DFT results

At the r²SCAN level, cubic perovskite yttrium orthoaluminate shows an elastic constant C44 of 164.6 GPa, a Poisson's ratio (Hill average) of 0.217, a longitudinal speed of sound in a polycrystal of 8.855 km/s, a transverse speed of sound in a polycrystal of 5.322 km/s and an elastic Debye temperature of 814.0 K. Experimentally, YAlO3 (Pnma) has a longitudinal speed of sound of 8.127 km/s (isotropic value from measured K). Experimentally, YAlO3 (perovskite structure, Pnma) has a transverse speed of sound of 4.57 km/s (polycrystal).
According to SevenNet-0 (machine-learned potential), Sr2AuGaO4 (P4/mmm) has an elastic constant C44 of 32.59 GPa.